DFT results

Task: estimate the B3LYP result for NaSi3BO8 [P-1].
Answer: isotropic shear modulus 50.2 GPa, isotropic Young's modulus 122 GPa, isotropic Poisson's ratio 0.221, elastic constant C11 227 GPa, elastic constant C12 13.9 GPa and elastic constant C13 47.3 GPa

Task: estimate the r2SCAN0 result for zinc-blende CdSe [F-43m].
Answer: volume 28.5 Å³ per atom
As measured, CdSe (P63mc) has a volume of 28.05 Å³/atom (diffraction).